Simulation summary

La3GdW6O24 (P1) / HSEsol (remark: the magnetic order is undecided) / total magnetic moment per atom: 0.21 μB/atom
ThMnCu4 (F-43m) / r2SCAN / total magnetic moment per atom: 0.00 μB/atom
Ti2CCl2 (R-3m) / r²SCAN+rVV10 / sliding barrier ΔE_slide: 1.18 meV/Å^2 / sliding energy barrier (higher value if there are two interlayer gaps): 1.18 meV/Å^2
Cu3ScS3 (R-3) / r2SCAN / cell volume per atom: 16.2 Å³/atom
VCoSn4 (P4/nbm) / r2SCAN / B_0: 90 GPa
AgZn2InTe4 (I-42m), interstitial H (H_i) / r²SCAN, against HSE06's band edges / E_C − E_D: 0.50 eV / acceptor energy level E_A measured from the top of the valence band: 0.97 eV / depth of the defect's deepest level from the nearer band edge: 0.50 eV / E_f(H_i⁺, E_F = E_VBM): 1.08 eV
V2RuHg (P4/nmm) / r2SCAN / enthalpy of formation: -0.10 eV atom⁻¹
Gd7Cu16ZnO32 (P1), pH: 7 / a Pourbaix diagram (r²SCAN+U, with tabulated energies of ions and oxides) / Gibbs free energy relative to the stable Pourbaix phases at 1.23 V and pH 7: 0.08 eV atom⁻¹ / fraction of atoms, not counting oxygen and hydrogen, that pass into solution or the gas phase at pH 7 and a potential of 1.23 V: 33 % / Pilling–Bedworth ratio for the O-containing solids formed at pH 7 and 1.23 V: 0.5
Ba4Th3O10 (Pbca) / r2SCAN / shear elastic modulus: 43 GPa / E-modulus: 114 GPa
Ti6ON2(2-1-12) surface (P-31m) / r2SCAN / surface formation energy: 2.33 J m⁻²
Mo3B4 (Immm) / r2SCAN / enthalpy of formation: -0.43 eV atom⁻¹
ZnBe4Se5(510) surface (Cmc2_1) / r²SCAN+rVV10 / surface formation energy: 0.61 J m⁻²